Calculated properties

| formula | symmetry | system | experiment | functional | remark | result |
|---|---|---|---|---|---|---|
| cubic Ba₂CaWO₆ | Fm3̄m | +1.6% biaxial strain parallel to (001), zero out-of-plane strain | - | PET-MAD-S 1.6 (machine-learned potential) | - | energy relative to the unstrained cell 6.588 meV/atom; mean in-plane stress, positive in tension 4.319 GPa |
| rhombohedral PbHfO₂ | R3m | - | - | DFT-r2SCAN | - | calculated band gap 0.0 eV |
| RuRhCo2 | P3m1 | +1.5% biaxial strain in the (0001) plane | - | DFT (LDA) | - | magnetic moment 0.7 μB/atom |
| cubic LaPd₃B | Pm3̄m | pressurized to 16 GPa | - | DFT-r2SCAN | - | density of states within about 0.2 eV of the Fermi level 0.829 states/eV per atom |
| tetragonal Pb₂HfTiO₆ | P4mm | (100) plane strained biaxially by +1.5% | - | DFT-PBE | doubtful | electron effective mass 0.54 m_e |
| cubic In₄SbN₃ | P4̄3m | - | - | SevenNet-l3i5 (machine-learned potential) | - | volume 20 Å³/atom |
| orthorhombic In₂Al₂N₃P | Pmm2 | (001) plane strained biaxially by +2.25% | - | DFT-r2SCAN | - | lattice constant a 3.502 Å; lattice constant b 3.614 Å; lattice constant c 9.541 Å; density 4.904 g/cm³; mean distance to the nearest neighbour 2.063 Å; shortest distance from N to its first shell of neighbours 1.946 Å |
| cubic Cs₂TlNiF₆ | Fm3̄m | pressurized to 15 GPa | - | RPBE | - | magnetic moment 0.1 μB/atom |
| wurtzite GaN | P6₃mc | +4.5% biaxial strain parallel to (0001), zero out-of-plane strain | unstrained GaN (hexagonal, P63mc): band gap = 3.4 eV | DFT-PBEsol | - | calculated smallest direct gap 1.250 eV |
| tetragonal Ge₂CO₂ | I4̄m2 | (001) plane strained biaxially by +0.5% | - | PBE+D3 | - | volume 12 Å³/atom |
| cubic Si₅Ge₃ | P4̄3m | (111) plane strained biaxially by +1.2% | - | revPBE | - | electron effective mass 0.33 m_e |
| orthorhombic RuVO₄ | Cmmm | (001) plane strained biaxially by +3% | - | DFT-PBEsol | - | calculated band gap 0.0 eV |
| Li2ZnSnSe4 | I-4 | -1% biaxial strain in the (001) plane | - | optB88-vdW | - | electron effective mass 0.25 m_e |
| Au | Fm-3m | - | C44 = 42 GPa (fcc), Poisson's ratio = 0.423, longitudinal speed of sound = 3280 m/s (fcc, 293 K), transverse speed of sound = 1.2 km/s (approximate), Debye temperature = 155 K (single crystal, from elastic constants, from literature single-crystal elastic constants) | DFT (LDA) | - | elastic constant C44 39.35 GPa; Poisson's ratio (Hill average) 0.435; longitudinal speed of sound in a polycrystal 3.430 km/s; transverse speed of sound in a polycrystal 1.165 km/s; elastic Debye temperature 153.8 K |
| NaCl-type NaI | - | uniaxial [111] strain of -4.5% | unstrained NaI (Fm-3m): band gap = 5.86 eV | GW (G₀W₀@LDA) | - | calculated band gap 5.4 eV |
| trigonal CaGaGeH | P3m1 | - | - | DFT-PBE | - | hole mass (harmonic mean over directions) 0.141 m_e |
| orthorhombic RuNbO₄ | Cmmm | (001) plane strained biaxially by +1.2% | - | DFT-PBE | - | density of states within about 0.2 eV of the Fermi level 0.521 states/eV per atom; spin polarisation near the Fermi level -41.67 %; largest spin moment on one atom 0.834 μB; energy relative to the unstrained cell 3.038 meV/atom; mean in-plane stress, positive in tension 3.858 GPa |
| B1 AgBr | - | initially in the B1 phase | formation enthalpy = -99.2 kJ/mol (298 K) | PET-OMAD-S (machine-learned potential) | - | formation energy -0.4 eV/atom |
| trigonal CuI | P3m1 | - | CuI (F-43m): volume = 29.08 Å³/atom (diffraction) | GFN1-xTB (tight binding) | doubtful: it relaxed to a cell whose proportions differ from the given one's by over 8% | volume 29 Å³/atom |
| BaCaMn2O6 | P4/mmm | +1.5% biaxial strain in the (001) plane, other dimensions held | - | DFT-PBE | not the ground state | magnetic moment 0.6 μB/atom |
| trigonal SnSi₅ | P3m1 | - | - | PET-OMat-S (machine-learned potential) | - | volume 23 Å³/atom |
| monoclinic Ti₄NiCu₃Al₄ | Pm | (001) plane strained biaxially by +1.5% | - | DFT-PBE | - | magnetic moment 0.4 μB/atom |
| rutile (TiO₂) | - | (110) plane strained biaxially by +1.5% | unstrained TiO2 (rutile, P42/mnm): smallest direct gap = 3.2 eV | GW (G₀W₀@PBE) | - | calculated smallest direct gap 3.251 eV |
| TlGaSSe | P3m1 | - | - | PET-OMAD-S (machine-learned potential) | doubtful: it includes the strain energy of another functional's geometry | formation energy -0.3 eV/atom |